{"compound": "monoclinic Pd2AlSi", "space_group": "P2_1/c, No. 14", "method": "HISS+SOC", "calculated band gap [eV]": 0.0}
{"compound": "hexagonal CaSe (calcium selenide)", "space_group": "P6_3/mmc, No. 194", "observed": "CaSe (NaCl structure, Fm-3m): band gap 3.85 eV (2 K, indirect, X-Gamma)", "method": "WC", "calculated band gap [eV]": 2.1}
{"compound": "rhombohedral BaPd2Ga", "space_group": "R-3m, No. 166", "system": "-1.5% biaxial strain parallel to (0001), zero out-of-plane strain", "method": "rev-vdW-DF2", "calculated band gap [eV]": 0.0}
{"compound": "trigonal BaSb2O6 (barium antimonate)", "space_group": "P-31m, No. 162", "method": "PBE0@PBE", "calculated band gap [eV]": 5.5}
{"compound": "rhombohedral CdSnSe", "space_group": "R3m, No. 160", "method": "hybrid DFT (HSE06)", "calculated band gap [eV]": 0.0}
{"compound": "monoclinic PdCrS4", "space_group": "P2/m, No. 10", "method": "DFT (r2SCAN)", "calculated band gap [eV]": 0.0}
{"compound": "trigonal Pt3Pb3Se5Te", "space_group": "P3m1, No. 156", "method": "hybrid DFT (HSE06)", "calculated band gap [eV]": 0.0}
{"compound": "monoclinic W2MoCo2Ni7", "space_group": "C2/m, No. 12", "method": "hybrid DFT (HSE06)", "calculated band gap [eV]": 0.0}
{"compound": "monoclinic ZnV2O6 (zinc metavanadate)", "space_group": "C2, No. 5", "observed": "optical gap 2.09 eV (from a Tauc plot for an indirect gap, at an unstated temperature, by diffuse reflectance, on a powder)", "method": "DFT (PBEsol)", "calculated band gap [eV]": 2.5}
{"compound": "monoclinic Y3Sc2SiTe5", "space_group": "C2/m, No. 12", "system": "+0.8% (010) biaxial strain", "method": "hybrid DFT (HSE06)", "calculated band gap [eV]": 0.0}
{"compound": "monoclinic Ba2Cu2Cd2O5", "space_group": "C2/m, No. 12", "method": "hybrid DFT (HSE06)", "calculated band gap [eV]": 1.7}
{"compound": "trigonal SnZnSe2", "space_group": "P3m1, No. 156", "method": "r2SCAN+D3(BJ)", "calculated band gap [eV]": 0.7}
{"compound": "tetragonal Cu2NiAl3", "space_group": "P4/mmm, No. 123", "method": "WC", "calculated band gap [eV]": 0.0}
{"compound": "monoclinic Y2CBrCl", "space_group": "Cm, No. 8", "system": "Cm ordering", "method": "N12-SX", "calculated band gap [eV]": 1.6}
{"compound": "monoclinic Si5S6", "space_group": "C2/m, No. 12", "system": "uniaxial strain ∥ [100]: +1.6%, transverse dimensions constant", "method": "hybrid DFT (HSE06)", "calculated band gap [eV]": 0.0}
{"compound": "InSiTe3", "system": "atomically thin sheet", "method": "evGW0@r2SCAN", "calculated band gap [eV]": 2.1}
{"compound": "orthorhombic CBrF3 (Halon 1301)", "space_group": "Cmc2_1, No. 36", "method": "HSE06+D3", "calculated band gap [eV]": 6.7}
{"compound": "Sn5Ge4Si", "space_group": "Cm", "method": "DFT (r2SCAN)", "calculated band gap [eV]": 0.0}
{"compound": "tetragonal CsMg4N2As", "space_group": "P4/mmm, No. 123", "method": "DFT (r2SCAN)", "calculated band gap [eV]": 0.9}
{"compound": "triclinic C14H22Cl2Cu2N4O2", "space_group": "P-1, No. 2", "system": "external pressure of 6 GPa", "method": "DD-RSH-CAM", "calculated band gap [eV]": 2.3}
{"compound": "rhombohedral Sc3S2", "space_group": "R-3m, No. 166", "system": "-4.5% (10-10) biaxial strain", "method": "DFT (PBEsol)", "calculated band gap [eV]": 0.0}
{"compound": "tetragonal Y4FeZn3", "space_group": "P4/mmm, No. 123", "method": "PBEsol+SOC", "calculated band gap [eV]": 0.0}
{"compound": "triclinic C16H8N2", "space_group": "P-1, No. 2", "system": "external pressure of 1 GPa", "method": "r2SCAN+D3(BJ)", "remark": "doubtful: the cell isn't fully relaxed", "calculated band gap [eV]": 1.4}
{"compound": "rhombohedral Ag2MnWO6", "space_group": "R3, No. 146", "method": "PBE0-1/3", "calculated band gap [eV]": 4.0}
{"compound": "monoclinic Ca2La2Pd2CuAg", "space_group": "Cm, No. 8", "system": "external pressure of 1.5 GPa", "method": "MS-B86bl", "calculated band gap [eV]": 0.0}
{"compound": "monoclinic Cd3S2Te", "space_group": "Cm, No. 8", "system": "+4.5% (001) biaxial strain", "method": "DFT (r2SCAN)", "calculated band gap [eV]": 0.9}
{"compound": "hexagonal Hf3Pd2In3", "space_group": "P-62m, No. 189", "method": "hybrid DFT (HSE06)", "calculated band gap [eV]": 0.0}
{"compound": "triclinic C14H12N2Se4", "space_group": "P-1, No. 2", "system": "external pressure of 2 GPa", "method": "M06", "calculated band gap [eV]": 1.8}
{"compound": "rhombohedral LuAlB2O6", "space_group": "R-3, No. 148", "system": "+0.8% (0001) biaxial strain", "method": "hybrid DFT (HSE06)", "calculated band gap [eV]": 7.7}
{"compound": "orthorhombic SeO3 (selenium trioxide)", "space_group": "Ama2, No. 40", "method": "MN12-SX", "calculated band gap [eV]": 4.5}
{"compound": "orthorhombic PdSn4", "space_group": "Ccce, No. 68", "method": "OFR2", "calculated band gap [eV]": 0.0}
{"compound": "monoclinic Ag2CdSiS2Se2", "space_group": "C2, No. 5", "system": "-0.8% (001) biaxial strain", "method": "hybrid DFT (HSE06)", "calculated band gap [eV]": 1.8}